Simulation summary

Q: What does DFT-r2SCAN give for the sodium thallium oxide Na3TlO2 (Pnma)?
A: The gap slope with pressure is 27.1 meV/GPa, the calculated gap slope with log volume is -1.14 eV, the calculated least direct gap slope with log volume is -1.47 eV and the hydrostatic bulk modulus is 42.2 GPa.

Task: estimate the DFT-r2SCAN result for the Zr-Fe-Co compound Zr6Fe5Co (Immm).
Answer: resistivity times mean free path along worst axis 19.1 ×10⁻¹⁶ Ω m²

Task: estimate the r²SCAN+rVV10 result for Br6 K2 Li1 Sb1 (R-3).
Answer: electrons per atom (filled shells, K 3p) 6.0, band centre from the valence band top (filled shells, K 3p) -12.70 eV, electrons per atom (filled shells, Sb 5s) 2.0, band centre from the valence band top (filled shells, Sb 5s) -7.46 eV, electrons per atom (filled shells, Sb 5p) 2.1 and electrons per atom (filled shells, Br 4p) 5.5

Task: estimate the DFT-HSE06 result for C14H11IN2S (P-1).
Answer: calculated band gap 3.37 eV

Q: What does DFT-r2SCAN give for 9R elemental sodium?
A: The formation energy is 0.00 eV/atom.

Task: estimate the r²SCAN+U result for Cu1 Fe1 O8 P2 Rb1 (P21/c).
Answer: volume 12.8 Å³/atom
As measured, Cu1 Fe1 O8 P2 Rb1 (P21/c) has a volume of 12.66 Å³/atom (293 K, diffraction).

Q: What does DFT-r2SCAN give for the barium cobalt rhodium phosphide BaCoRhP2 (I-4m2)?
A: The nearest neighbours (Co–P) is 2.28 Å, the nearest neighbours (Rh–P) is 2.28 Å and the nearest neighbours (Ba–P) is 3.38 Å.

Task: estimate the DFT-r2SCAN result for the Ag-Zn-Ga compound Ag6Zn3Ga2 (P-1).
Answer: mean Bader charge (Ag) -0.15 e, mean Bader charge (Zn) 0.23 e and mean Bader charge (Ga) 0.11 e

Q: What does DFT-r2SCAN give for the hafnium zirconium indium carbide HfZrInC (P-3m1)?
A: The mean interband ε2 from 800 to 2500 nm is 21.

Task: estimate the DFT-HSE06 result for the lithium strontium manganese chloride Li2SrMnCl6 (R3).
Answer: calculated least direct gap 5.95 eV

Task: estimate the DFT-r2SCAN result for Hf2TiAgC (P4/mmm).
Answer: field gradient Vzz (Hf) -49.8 ×10²¹ V/m², field gradient's asymmetry (Hf) 0.03, quadrupole coupling size (Hf) 4060 MHz, highest NQR line (Hf) 870 MHz, field gradient Vzz (Ti) -13.2 ×10²¹ V/m² and field gradient's asymmetry (Ti) 0.00

Task: estimate the DFT-r2SCAN result for the lanthanum copper silicide LaCuSi2 (Cmcm).
Answer: quadrupole coupling size (Cu) 1.96 MHz and highest NQR line (Cu) 1.04 MHz